{"compound": "InGaN2", "space_group": "Cm, no. 8", "system": "+0.8% [100] uniaxial strain", "method": "DFT (PBE)", "atomic volume [A^3/atom]": 13.9}
{"compound": "KSnS2", "space_group": "R-3m, no. 166", "system": "+1% [0001] uniaxial strain", "method": "DFT (PBEsol)", "DOS near EF (about ±0.2 eV) [states/eV per atom]": 0.735, "Fermi velocity averaged over the Fermi surface [10⁵ m/s]": 2.546, "E_strain [meV/atom]": 0.382, "tension-positive uniaxial stress [GPa]": 0.525}
{"compound": "Ca2H2ClBr", "space_group": "P4mm", "method": "r2SCAN+D3(BJ)", "modulus of rigidity (Hill average) [GPa]": 26.36, "E_VRH [GPa]": 64.77, "C11 [GPa]": 100.2, "C12 [GPa]": 22.66, "C13 [GPa]": 30.53}
{"compound": "wurtzite HgS", "experiment": "HgS (F-43m): volume = 25.05 Å³/atom (diffraction)", "method": "optB88-vdW", "atomic volume [A^3/atom]": 27.0}
{"compound": "SnSi2", "space_group": "I-4m2, no. 119", "method": "DFT-LDA", "atomic volume [A^3/atom]": 23.9}
{"compound": "Sc3Ta3Bi2", "space_group": "Amm2, no. 38", "system": "external pressure of 2 GPa", "method": "DFT (PBE)", "DOS near EF (about ±0.2 eV) [states/eV per atom]": 0.988}
{"compound": "W3MoS4Se4", "space_group": "P3m1, no. 156", "system": "(0001)-plane biaxial strain: -2%", "method": "PBE+D3(BJ)", "E_strain [meV/atom]": 13.19, "average in-plane stress (σxx + σyy)/2 (tensile > 0) [GPa]": -5.710}
{"compound": "tausonite (SrTiO3)", "system": "+2% biaxial strain in (110), no Poisson relaxation", "experiment": "unstrained SrTiO3 (cubic perovskite, Pm-3m): highest zone-centre phonon = 544 cm⁻¹ (single crystal, 300 K, infrared ellipsometry)", "method": "DFT (PBE)", "remark": "without LO-TO splitting", "highest Γ-point phonon frequency [1/cm]": 486}
{"compound": "TiO2", "space_group": "P6_222, no. 180", "experiment": "TiO2 (anatase, I41/amd): electron mass = 1 m_e (smallest effective mass, slightly oxygen-deficient)", "method": "r2SCAN meta-GGA", "electron effective mass m* [m_0]": 1.21}
{"compound": "CdHgS2", "space_group": "P-4m2, no. 115", "system": "+2% [110] uniaxial strain", "method": "PBE0@PBE", "calculated band gap [eV]": 1.83}
{"compound": "W2MoReS8", "space_group": "Pmm2, no. 25", "method": "r2SCAN meta-GGA", "remark": "doubtful: it includes the strain energy of another functional's geometry", "E_form [eV atom⁻¹]": -0.79}
{"compound": "ReO3-type AlF3", "system": "(111)-plane biaxial strain: +0.75%", "method": "MACE-MPA-0 (machine-learned potential)", "E_strain [meV/atom]": 0.896, "average in-plane stress (σxx + σyy)/2 (tensile > 0) [GPa]": 1.574}
{"compound": "Co3Ag", "space_group": "Pmmm, no. 47", "system": "+3% biaxial strain in (001), no Poisson relaxation", "method": "r2SCAN meta-GGA", "DOS near EF (about ±0.2 eV) [states/eV per atom]": 0.846, "Fermi velocity averaged over the Fermi surface [10⁵ m/s]": 3.600, "electron spin polarization in an energy window around EF [%]": -68.90, "largest single-site spin moment (m_max) [μ_B]": 2.006}
{"compound": "Ba2ZrTiO6", "space_group": "P4/mmm, no. 123", "method": "DFT (PBEsol)", "a-axis length [Å]": 5.750, "unit-cell edge length c [Å]": 4.102, "ρ_calc [g/cm3]": 6.240, "mean nearest-neighbour (NN) spacing [Å]": 2.174, "smallest first-neighbour distance of barium [Å]": 2.875, "first-shell Ba bond distance (max.) [Å]": 2.889}
{"compound": "ZnGeN2", "space_group": "P3m1, no. 156", "system": "in the ZnSiN2 lattice", "method": "PET-OMAD-S+D3(BJ) (machine-learned potential)", "lowest zone-center optical phonon frequency (negative if imaginary) [1/cm]": 73.54}
{"compound": "Pb3ZrHf2O9", "space_group": "Pmm2", "method": "PBEsol+U", "calculated minimum direct energy gap [eV]": 2.581}
{"compound": "Pb2ZrTiO6", "space_group": "P4/mmm, no. 123", "method": "DFT (PBEsol)", "calculated minimum direct energy gap [eV]": 1.621}
{"compound": "Ru2GeSi", "space_group": "P21", "system": "-3% biaxial strain in the (001) plane, other dimensions held", "method": "DFT (PBEsol)", "remark": "doubtful", "E_strain [meV/atom]": 40.38}
{"compound": "Mn2FeAs2O8", "space_group": "P21/c", "method": "PBE+U", "largest single-site spin moment (m_max) [μ_B]": 4.620}
{"compound": "Ga2AlSb3", "space_group": "Imm2, no. 44", "system": "+3% strain along [100], no Poisson relaxation", "method": "DFT (PBE)", "mean nearest-neighbour (NN) spacing [Å]": 2.705, "smallest first-neighbour distance of aluminum [Å]": 2.711, "first-shell Al bond distance (max.) [Å]": 2.734}
{"compound": "HfNbCN", "space_group": "R3m, no. 160", "method": "DFT (PBE)", "DOS near EF (about ±0.2 eV) [states/eV per atom]": 0.329, "Fermi velocity averaged over the Fermi surface [10⁵ m/s]": 6.727}
{"compound": "In5AlP5As", "space_group": "P3m1, no. 156", "system": "+2.4% strain along [1-100], no Poisson relaxation", "method": "r2SCAN meta-GGA", "electron effective mass m* [m_0]": 0.08}
{"compound": "PtPdSe4", "space_group": "P2/m, no. 10", "method": "rSCAN", "calculated band gap [eV]": 0.00}
{"compound": "Zn3PBi", "space_group": "Pmm2, no. 25", "system": "(001)-plane biaxial strain: +1.6%", "method": "DFT (PBEsol)", "a-axis length [Å]": 3.958, "cell length b [Å]": 4.264, "unit-cell edge length c [Å]": 6.451, "ρ_calc [g/cm3]": 6.650, "mean nearest-neighbour (NN) spacing [Å]": 2.518, "smallest first-neighbour distance of phosphorus [Å]": 2.420}
{"compound": "ScZnInO4", "space_group": "R3m, no. 160", "method": "DFT (PBEsol)", "bulk modulus [GPa]": 156}
{"compound": "TlBiI4", "space_group": "Cmmm, no. 65", "method": "DFT (PBE)", "remark": "doubtful: it includes the strain energy of another functional's geometry", "E_form [eV atom⁻¹]": -0.61}
{"compound": "Ga3AlP4", "space_group": "Pmm2", "system": "-2% uniaxial strain along [001]", "method": "PBE+D3(BJ)", "atomic volume [A^3/atom]": 20.4}
{"compound": "InGa4AlN6", "space_group": "P3m1, no. 156", "method": "DFT (PBEsol)", "a-axis length [Å]": 3.222, "unit-cell edge length c [Å]": 15.83, "ρ_calc [g/cm3]": 5.889, "mean nearest-neighbour (NN) spacing [Å]": 1.945}
{"compound": "W4SSe7", "space_group": "P3m1, no. 156", "system": "(0001)-plane biaxial strain: +1.2%", "method": "PBE+D3(BJ)", "mh* (harmonic average over directions) [m_0]": 0.877, "E_strain [meV/atom]": 4.013, "average in-plane stress (σxx + σyy)/2 (tensile > 0) [GPa]": 2.767}
{"compound": "SbAlAs2", "space_group": "P3m1, no. 156", "method": "PET-OMat-S (machine-learned potential)", "C11 [GPa]": 57.12, "C12 [GPa]": 72.16, "C13 [GPa]": 23.42, "C33 [GPa]": 44.76, "C44 [GPa]": 21.60}
{"compound": "Cr4SeTe3", "space_group": "P4mm, no. 99", "method": "PBE+D3(BJ)", "ρ_calc [g/cm3]": 6.840, "mean nearest-neighbour (NN) spacing [Å]": 2.513, "a-axis length [Å]": 3.567, "unit-cell edge length c [Å]": 12.78, "⟨d⟩ from the Cr site to its 8 NNs [Å]": 2.537}
{"compound": "LiScO2", "space_group": "P4_12_12, no. 92", "method": "MACE-MPA-0 (machine-learned potential)", "atomic volume [A^3/atom]": 13.3}